According to PBE, HfZrSiGeO8 (I-4m2) (+3.6% biaxial strain in the (001) plane) has an atomic volume of 12.2 Å^3/atom.
At the SevenNet-0 (machine-learned potential) level, rhombohedral AlInO3 (R3c, rhombohedral) (+1% biaxial strain in the (10-10) plane) shows an atomic volume of 10.7 Å^3/atom.
According to PBEsol, tetragonal Co2RbAs2 (I4/mmm, tetragonal) has an atomic volume of 19.7 Å^3/atom.
According to r2SCAN, trigonal Ni2PtFe (P-3m1, trigonal) has an atomic volume of 12.4 Å^3/atom.
According to PBEsol, rhombohedral ordered Zn0.5Hg0.5S0.5Se0.5 (R3m, rhombohedral) (-1% biaxial strain in the (0001) plane) has an atomic volume of 23.6 Å^3/atom.
According to PBE+U, Ag4Mn3NiO8 (C2/m) has an atomic volume of 11.9 Å^3/atom.
According to PBE, monoclinic ordered Sn0.375Si0.625 (C2/c, monoclinic) has an atomic volume of 25.7 Å^3/atom.
At the PBE level, hexagonal Al3Cu3Ir2 (P-6m2, hexagonal) (at 2 GPa) shows an atomic volume of 14.6 Å^3/atom.
According to GFN1-xTB (tight binding), zinc-blende AlP (F-43m, cubic) has an atomic volume of 21.5 Å^3/atom.
In the lab, SiO2 (P3221) shows a volume of 12.56 Å³/atom (298 K, diffraction). At the PBE+D3 level, SiO2 (I41/amd) shows an atomic volume of 8.8 Å^3/atom.
At the MACE-MPA-0 (machine-learned potential) level, rhombohedral AlTi (R-3m, rhombohedral) shows an atomic volume of 16.6 Å^3/atom.
According to PBEsol, tetragonal Al2LuLaO6 (I-42m, tetragonal) has an atomic volume of 10.4 Å^3/atom.